Calculated properties

| Formula | Symmetry | Method | Cell volume per atom [A^3/atom] | measured |
|---|---|---|---|---|
| ScRuZn4 | F-43m | DFT (r2SCAN) | 14 | - |
| Zr3Rh2CuAl3 | P-62m | DFT (r2SCAN) | 17 | - |
| Fr6NiSi2O8 | P-1 | r²SCAN+U | 23 | - |
| CeNi5 | P6/mmm | DFT (r2SCAN) | 13 | volume = 13.62 Å³/atom (diffraction) |
| Co2GeP | P2_1/c | DFT (r2SCAN) | 12 | - |
| alpha-lithium aluminum hydride | - | DFT (r2SCAN) | 11 | volume = 11.47 Å³/atom (diffraction) |
| C30H28CuN8O6S2 | P-1 | r²SCAN+rVV10 | 10 | - |
| Sc4PS2 | Cmcm | DFT (r2SCAN) | 19 | - |
| RbBePO4 | Pna21 | DFT (r2SCAN) | 13 | - |
| TiF (titanium monofluoride) | P3m1 | r²SCAN+U+rVV10 | 14 | - |
| Ba4Sb3 | I-43d | r²SCAN+rVV10 | 41 | - |
| La4AuSe2S | P2/m | r²SCAN+rVV10 | 28 | - |
| Sc3CF3 | R-3 | r²SCAN+rVV10 | 13 | - |
| C16H10Cu3N7S3 | P1 | r²SCAN+rVV10 | 12 | volume = 12.88 Å³/atom (293 K, diffraction) |
| C36H28N2NiO2 | P-1 | r²SCAN+rVV10 | 9 | - |
| ZrBi3 | Cmcm | r²SCAN+rVV10 | 28 | - |